Crystal & Symmetry & System & Method & Result & lab value \\
\hline
D023 hafnium trialuminide & - & - & B3LYP & mean atomic volume 17 Å3/atom & - \\
D023 zirconium trialuminide & #139 & - & BLYP & mean atomic volume 18 Å3/atom & volume 17.34 Å³/atom (diffraction) \\
rock-salt SmS & Fm-3m & 4f electrons in the valence & r2SCAN0 & compression modulus 53 GPa & bulk modulus 47.5 GPa (black semiconducting, single crystal, 296 K, ultrasonic sound velocities) \\
rock-salt ytterbium phosphide & - & - & revPBE+D3 & rigidity modulus μ of the isotropic aggregate 45.3 GPa; orientation-averaged Young's modulus 113 GPa; Poisson's ratio (polycrystalline average) 0.243; elastic modulus C$_{11}$ 205 GPa; elastic modulus C$_{12}$ 7.0 GPa; elastic modulus C$_{13}$ 7.0 GPa & C11 270.3 GPa (NaCl structure, single crystal, Brillouin scattering), C12 150.4 GPa (NaCl structure, single crystal, Brillouin scattering) \\
zinc-blende copper(I) chloride & #216 & - & revPBE+D3 & rigidity modulus μ of the isotropic aggregate 5.70 GPa; orientation-averaged Young's modulus 16.6 GPa; Poisson's ratio (polycrystalline average) 0.451; elastic modulus C$_{11}$ 61.0 GPa; elastic modulus C$_{12}$ 54.7 GPa; elastic modulus C$_{13}$ 54.7 GPa & shear modulus 8.9 GPa, Young's modulus 24.8 GPa, Poisson's ratio 0.396 (zincblende, Hill average from single-crystal stiffnesses, ultrasonic pulse), C11 45.4 GPa (cubic, single crystal, 298 K), C12 36.3 GPa (single crystal, 300 K) \\
perovskite BaZrS3 & Pnma & on the r2SCAN+rVV10 structure & an optimally tuned hybrid with spin-orbit coupling & calculated minimum direct band gap 1.97 eV & band gap 1.85 eV (distorted perovskite, ceramic, optical measurement) \\
rock-salt sodium chloride & #225 & - & DFT-PBEsol & a-axis lattice constant 5.601 Å & a = 5.628 Å (rock salt, native rock salt, trace KCl) \\
Ba$_4$Au$_3$Ge$_{20}$ & #223 & - & RPBE & mean atomic volume 25 Å3/atom & volume 23.32 Å³/atom (diffraction) \\